Simulation summary

| crystal | symmetry | system | functional | volume [Å³/atom] | measured |
|---|---|---|---|---|---|
| Zr7AlN2 | Fm-3m | - | BEEF-vdW | 18.6 | - |
| Ag2Co3 | I4/mmm | - | PBEsol | 13.0 | - |
| Al4ZrGeS10 | Amm2, no. 38 | - | r²SCAN | 20.7 | - |
| MoNi2Ag | P4/mmm | - | PBEsol | 13.1 | - |
| Y2Sb2Te3 | R-3m, no. 166 | - | r2SCAN+rVV10 | 33.2 | - |
| LiSmS2 | R-3m, no. 166 | - | MACE-MPA-0 (machine-learned potential) | 21.5 | - |
| Rh5Cu2 | Immm, no. 71 | - | PET-OMAD-S (machine-learned potential) | 13.0 | - |
| CaZn2O3 | Immm, no. 71 | at 10 GPa | PBEsol | 10.7 | - |
| Ta5Cr4Mo | P4/mmm, no. 123 | - | HSE06 | 14.9 | - |
| Ti4CoCu8Al3 | P4/mmm, no. 123 | at 4 GPa | SevenNet-l3i5 (machine-learned potential) | 13.3 | - |
| CV2 | Pbcn, no. 60 | - | PET-OMAD-S (machine-learned potential) | 10.6 | volume 10.99 Å³/atom (diffraction) |
| TiTa2SnSe8 | P2/m | - | r2SCAN+rVV10 | 23.6 | - |
| Rb2MgIBr3 | Immm, no. 71 | at 3 GPa | PET-MAD-S 1.6+D3(BJ) (machine-learned potential) | 32.5 | - |
| GeSi12C | R3m | +0.5% biaxial strain in the (0001) plane | MACE-MPA-0 (machine-learned potential) | 19.4 | - |
| NbSn2S3Se3 | R3, no. 146 | at 2 GPa | r2SCAN+rVV10 | 23.1 | - |
| RbPH | P1 | - | SCAN | 28.4 | - |
| Ni2CuIn2 | P-3m1 | - | r²SCAN | 15.8 | - |
| Y2Ag | P-62m, no. 189 | at 2 GPa | r²SCAN | 26.7 | - |
| 3R-GaCuO2 | - | - | optPBE-vdW | 11.5 | volume 11.32 Å³/atom (diffraction) |
| MoFe2B4 | Immm, no. 71 | -2% biaxial strain in the (001) plane | r²SCAN | 8.0 | unstrained MoFe2B4 (Immm): volume 8.47 Å³/atom (diffraction) |
| Au2CdGeS4 | Pmn21, no. 31 | +0.8% biaxial strain in the (100) plane | PET-OMat-S (machine-learned potential) | 25.5 | - |
| silica | Pnma, no. 62 | - | SevenNet-l3i5 (machine-learned potential) | 8.8 | SiO2 (P3221): volume 13.03 Å³/atom (diffraction) |
| SnVS2Se2 | P-3m1, no. 164 | - | r2SCAN+rVV10 | 22.0 | - |
| Li2ZnTi3O8 | P213 | - | PET-MAD-S 1.6 (machine-learned potential) | 10.4 | - |